First-principles data

According to r2SCAN, InCuO (Cmme) (remark: doubtful: it includes the strain energy of another functional's geometry) has a formation energy of -0.55 eV per atom.
At the GLLB-SC level, trigonal SrZnO$_2$ (P3m1) (0.5 GPa) shows a mean electron effective mass of 0.35 electron masses.
At the HSE06@PBE level, a two-dimensional crystal of Zn$_2$PBr (uniaxial strain ε$_{xx}$ = +1.5%, x ∥ shortest lattice vector) (remark: doubtful) shows an electron affinity of 3.63 eV.
At the PBE level, rhombohedral HfTiSi$_2$ (R-3m) shows a formation energy of -0.49 eV per atom.
According to PBE, InGa2N3 (Cm) (-1% biaxial strain in the (100) plane) has a theoretical band gap of 0.58 eV.
According to PET-OMat-S (machine-learned potential), AgAsSe2 (R-3m) has a volume of 21.8 Å³ per atom. Measurements on it find a volume of 22.54 Å³/atom (diffraction).
According to PBEsol, FePtNi6 (Pmm2) (-1% biaxial strain in the (010) plane) has a lattice constant a of 4.037 Å, a lattice constant b of 5.087 Å, a lattice constant c of 4.303 Å, a density of 11.33 g/cm³, a mean distance to the nearest neighbour of 2.471 Å and a shortest distance from Ni to its first shell of neighbours of 2.460 Å.
According to PBEsol, trigonal CdPbTe$_2$ (P3m1) has a density of 6.095 g/cm³, a mean distance to the nearest neighbour of 2.871 Å, a lattice constant a of 4.566 Å, a lattice constant c of 8.675 Å and a mean distance from the Pb site to its 4 nearest neighbours of 3.130 Å.
At the optB88-vdW level, monoclinic ZrTi$_5$N$_6$ (C2/m) shows a density of states within about 0.4 eV of the Fermi level of 0.427 states/eV per atom.
According to PBEsol, monoclinic Co$_4$GeSi$_3$ (P2$_1$) (uniaxial strain ∥ [001]: +1%) has a volume of 11.0 Å³ per atom.
According to PBEsol, trigonal MnFeCoNi (P3m1) has a resistivity times mean free path, ρλ (mean over directions) of 5.854 10⁻¹⁶ Ω m², a resistivity times mean free path, ρλ (in the basal plane) of 5.253 10⁻¹⁶ Ω m² and a resistivity times mean free path, ρλ (along c) of 7.590 10⁻¹⁶ Ω m².
At the PBEsol level, cubic BaPbO$_3$ shows a volume of 15.8 Å³ per atom. Measurements on BaPbO3 (C2/m) find a volume of 15.47 Å³/atom (diffraction).